First-principles data

Formula, Space group, System, Method, Cell volume per atom [Å³/atom], measured
Rb4Ni7In2, R-3m, -, DFT-PBE, 24.7, -
ordered Zr0.5Ti0.5Ir2, F-43m, at 10 GPa, DFT-PBEsol, 15.5, -
WS2, P63/mmc, +3.6% biaxial strain in the (0001) plane, GFN1-xTB (tight binding), 18.1, unstrained WS2 (P63/mmc): volume = 17.68 Å³/atom (diffraction)
VWO4, P21/c, -1.6% biaxial strain in the (010) plane, PET-OMat-S (machine-learned potential), 11.4, -
PdAu3Sn2, C2/m, +0.75% biaxial strain in the (001) plane, PET-MAD-S 1.6 (machine-learned potential), 20.5, -
ordered InSe0.75S0.25, P-3m1, P-3m1 order with 17% unlike pairs, PET-OMAD-S+D3(BJ) (machine-learned potential), 26.8, -
ordered Hg0.5Cd0.5S0.5Te0.5, R3m, at 1 GPa, Stillinger-Weber (force field), 28.4, -
Cd2HgTe3, I-4m2, -2.4% biaxial strain in the (001) plane, Stillinger-Weber (force field), 33.1, -